Simulation summary

Within DFT-r2SCAN, YCu4Al8 (I4/mmm) is found to have a resistivity at 300 K with current parallel to a of 14 μΩ·cm and an electrical resistivity along the c axis at 300 K of 13 μΩ·cm.

hafnium vanadium silicide (HfVSi) (P4/nmm) was studied in PBEsol + spin-orbit coupling, where its resistivity at 300 K with current parallel to a equals 15 μΩ·cm and its electrical resistivity along the c axis at 300 K equals 31 μΩ·cm.

Within DFT-r2SCAN, Ru4RhAl5 intermetallic (P4/mmm) is found to have a resistivity at 300 K with current parallel to a of 7.9 μΩ·cm and an electrical resistivity along the c axis at 300 K of 12 μΩ·cm.

Within DFT-r2SCAN, scandium nickel silicide (Sc2Ni3Si) (P63/mmc) is found to have a resistivity at 300 K with current parallel to a of 40 μΩ·cm and an electrical resistivity along the c axis at 300 K of 14 μΩ·cm.

Within PBEsol + spin-orbit coupling, Sr2ZnSn3 intermetallic (P63/mmc) is found to have a resistivity at 300 K with current parallel to a of 74 μΩ·cm and an electrical resistivity along the c axis at 300 K of 130 μΩ·cm.

Sc3Ir2PdSn3 intermetallic (P-62m) was studied in DFT-r2SCAN, where its resistivity at 300 K with current parallel to a equals 94 μΩ·cm and its electrical resistivity along the c axis at 300 K equals 24 μΩ·cm.

tetragonal Pt2Si was studied in PBEsol + spin-orbit coupling, where its resistivity at 300 K with current parallel to a equals 5.7 μΩ·cm and its electrical resistivity along the c axis at 300 K equals 4.7 μΩ·cm. As measured, Pt2Si (I4/mmm) has a resistivity of 35.2 μΩ cm (film, 295 K, four-point probe).

shandite-type Rh3Pb2Se2 was studied in PBEsol + spin-orbit coupling, where its resistivity at 300 K with current parallel to a equals 80 μΩ·cm and its electrical resistivity along the c axis at 300 K equals 96 μΩ·cm.

Within DFT-PBEsol, neodymium nickel phosphide (Nd2Ni7P4) (Pmn21) is found to have a resistivity at 300 K with current parallel to a of 74 μΩ·cm, a resistivity ρ_b at T = 300 K of 140 μΩ·cm and an electrical resistivity along the c axis at 300 K of 86 μΩ·cm.

η-AuSn4 (Ccce) was studied in PBEsol + spin-orbit coupling, where its resistivity at 300 K with current parallel to a equals 28 μΩ·cm, its resistivity ρ_b at T = 300 K equals 33 μΩ·cm and its electrical resistivity along the c axis at 300 K equals 32 μΩ·cm.

Within DFT-r2SCAN, TbCd3 intermetallic (P63/mmc) is found to have a resistivity at 300 K with current parallel to a of 30 μΩ·cm and an electrical resistivity along the c axis at 300 K of 25 μΩ·cm.

La7Rh3 intermetallic (P63mc) was studied in DFT-r2SCAN, where its resistivity at 300 K with current parallel to a equals 340 μΩ·cm and its electrical resistivity along the c axis at 300 K equals 240 μΩ·cm.

barium aluminum silicide (BaAl2Si2) (I4/mmm) was studied in DFT-r2SCAN, where its resistivity at 300 K with current parallel to a equals 32 μΩ·cm and its electrical resistivity along the c axis at 300 K equals 40 μΩ·cm.

Ru5PdAl6 intermetallic (Immm) was studied in DFT-r2SCAN, where its resistivity at 300 K with current parallel to a equals 11 μΩ·cm, its resistivity ρ_b at T = 300 K equals 11 μΩ·cm and its electrical resistivity along the c axis at 300 K equals 16 μΩ·cm.

Within PBEsol + spin-orbit coupling, strontium gold zinc germanide (Sr2Au3ZnGe4) (P-4m2) is found to have a resistivity at 300 K with current parallel to a of 26 μΩ·cm and an electrical resistivity along the c axis at 300 K of 64 μΩ·cm.

Within DFT-r2SCAN, LaPdPb intermetallic (P-62m) is found to have a resistivity at 300 K with current parallel to a of 66 μΩ·cm and an electrical resistivity along the c axis at 300 K of 38 μΩ·cm.

zirconium tantalum nitride (ZrTaN) (P4/nmm) was studied in DFT-r2SCAN, where its resistivity at 300 K with current parallel to a equals 19 μΩ·cm and its electrical resistivity along the c axis at 300 K equals 28 μΩ·cm.

SrPd2Al (Pmmn) was studied in DFT-r2SCAN, where its resistivity at 300 K with current parallel to a equals 7.3 μΩ·cm, its resistivity ρ_b at T = 300 K equals 8.6 μΩ·cm and its electrical resistivity along the c axis at 300 K equals 45 μΩ·cm.

yttrium cobalt aluminum germanide (Y2CoAl4Ge2) (I4/mmm) was studied in DFT-r2SCAN, where its resistivity at 300 K with current parallel to a equals 16 μΩ·cm and its electrical resistivity along the c axis at 300 K equals 78 μΩ·cm.

neodymium cobalt silicide (NdCoSi2) (Cmcm) was studied in DFT-r2SCAN, where its resistivity at 300 K with current parallel to a equals 31 μΩ·cm, its resistivity ρ_b at T = 300 K equals 100 μΩ·cm and its electrical resistivity along the c axis at 300 K equals 22 μΩ·cm.

Within DFT-r2SCAN, AlB2-type YB2 (P6/mmm) is found to have a resistivity at 300 K with current parallel to a of 14 μΩ·cm and an electrical resistivity along the c axis at 300 K of 16 μΩ·cm. Measurements on it find a resistivity of 39 μΩ cm (single crystal, in the basal plane, 293 K) and a resistivity of 39 μΩ cm (300 K).

Within DFT-r2SCAN, Pt2Al3 intermetallic (P-3m1) is found to have a resistivity at 300 K with current parallel to a of 5.1 μΩ·cm and an electrical resistivity along the c axis at 300 K of 9.3 μΩ·cm.

Within PBEsol + spin-orbit coupling, Hf2GaSb3 (P-4m2) is found to have a resistivity at 300 K with current parallel to a of 25 μΩ·cm and an electrical resistivity along the c axis at 300 K of 100 μΩ·cm.

YNiIn2 (Cmcm) was studied in DFT-r2SCAN, where its resistivity at 300 K with current parallel to a equals 16 μΩ·cm, its resistivity ρ_b at T = 300 K equals 28 μΩ·cm and its electrical resistivity along the c axis at 300 K equals 28 μΩ·cm.